First-principles data

* Sr2GeS3 (space group C2/c): HSE ρ_calc 3.704 g cm⁻³, average nearest-neighbor distance ⟨dNN⟩ 2.741 angstrom, lattice constant a 13.11 angstrom, unit-cell parameter b 5.964 angstrom, c lattice constant 8.318 angstrom, β (conventional cell) 108.5 deg
* ordered CdS₀.₂₅Se₀.₇₅ (space group Pmm2): HSE ρ_calc 5.314 g cm⁻³, average nearest-neighbor distance ⟨dNN⟩ 2.606 angstrom, lattice constant a 4.298 angstrom, unit-cell parameter b 8.603 angstrom, c lattice constant 6.074 angstrom, average distance from the Cd site to its 4 nearest neighbors 2.633 angstrom
* ruthenium cobalt silicide Ru₆CoSi₇ (space group P4/mmm): BEEF-vdW density of states within about 0.4 eV of the Fermi energy 0.265 states/eV per atom
* ordered AlGaS₂.₅Se₀.₅ (space group C2): r²SCAN bulk modulus K 96 GPa
* cesium mercury gallium fluoride CsHgGaF₆ (space group P312), shear strain of +1.5% between the [112̄0] and [11̄00] directions: r²SCAN strain-induced change in total energy 0.098 meV/atom, shear stress component 0.106 GPa
* MoReTe4 (space group Pmmn): sX-LDA calculated bandgap 0.00 eV
* Ta-Mo-Co-Ru compound TaMoCo₅Ru (space group P4/mmm): r²SCAN (remark: doubtful: a missing or small moment may come from starting with too little spin, or none) formation energy 0.03 eV/atom
* Cu4LiAl (space group C2/m): LDA density of states within about 0.2 eV of the Fermi energy 0.289 states/eV per atom
* cobalt gallium germanide Co₂Ga₂Ge (space group P3̄m1): LDA (VWN) density of states within about 0.2 eV of the Fermi energy 0.654 states/eV per atom
* lanthanum nickel oxide La₄NiO₈ (space group Cmmm), uniaxial strain ε = -0.5% along [001]: r²SCAN volume 13.7 Å³ per atom
* hafnium zirconium tantalum sulfide HfZrTaS₆, two-dimensional crystal, biaxially strained in plane by +1.2%: r²SCAN density of states within about 0.2 eV of the Fermi energy 0.365 states/eV per atom, strain-induced change in total energy 3.431 meV/atom, mean normal membrane stress (tension positive) 1.232 N/m
* Ca-Mg-Pd-Ga compound Ca₂MgPd₄Ga₃ (space group P4̄m2): r²SCAN formation energy -0.75 eV/atom
* lead tin sulfide Pb₄Sn₃S₇ (space group Imm2): AM05 (remark: doubtful: it includes the strain energy of another functional's geometry) formation energy -0.53 eV/atom
* Fe-Co-Sn compound FeCo₄Sn₅ (space group P4/mmm): SevenNet-l3i5 (machine-learned potential) formation energy 0.13 eV/atom
* rock-salt BaS (space group Fm-3m): LDA bulk modulus K 51 GPa; vs lab value: bulk modulus 39.42 GPa (powder)
* scandium palladium silicide Sc₅PdSi₄ (space group P4/mmm): GGA-PBEsol (remark: doubtful: the cell is unstable against strain in DFT) single-crystal elastic constant C11 63.44 GPa, single-crystal elastic constant C12 170.1 GPa, single-crystal elastic constant C13 73.78 GPa, single-crystal elastic constant C33 122.0 GPa, single-crystal elastic constant C44 9.90 GPa